Computed values

[r2SCAN+rVV10] ZrTi2Sn2Se10, tin-site lead (PbSn) in a sheet, 1 of 6 replaced: computed widest gap near the Fermi level = 0.342 eV, computed gap between filled and empty levels = 0.342 eV
[HSE06] Mg2CdZn2O5 (space group I-4m2), magnesium-site gold (AuMg), 1 of 10 replaced: computed widest gap near the Fermi level = 1.017 eV, computed gap between filled and empty levels = 1.016 eV, net spin moment of the cell = 1 μB, largest spin moment on one atom = 0.273 μB
[HSE06] BeZn4S5 (space group I-4m2), B substituting for Zn (site 2 of 2), 1 in 20: computed widest gap near the Fermi level = 3.648 eV, computed gap between filled and empty levels = 0.000 eV
[MS-PBEl] MgHgSi2As4 (space group I-4): computed widest gap near the Fermi level = 1.085 eV, computed gap between filled and empty levels = 1.085 eV
[HSE06] CdZn2Se3 (space group I-4m2), neutral cadmium-site vacancy (VCd), 30-atom supercell: computed widest gap near the Fermi level = 2.014 eV, computed gap between filled and empty levels = 0.000 eV
[r²SCAN] Cs2LiPO4 (space group Cmc21), Pt substituting for Li, 1 in 4: computed widest gap near the Fermi level = 3.199 eV, computed gap between filled and empty levels = 1.019 eV
[HSE06] ZrW2O8 (space group Pmn21): computed widest gap near the Fermi level = 5.000 eV, computed gap between filled and empty levels = 5.000 eV; vs experimental value: ZrW2O8 (P213): optical gap = 4.0 eV (at an unstated temperature)
[LDA] Pb7S3SeTe3 (space group Cm), neutral tellurium-site vacancy (VTe) (site 1 of 3), 42-atom supercell: computed widest gap near the Fermi level = 0.298 eV, computed gap between filled and empty levels = 0.141 eV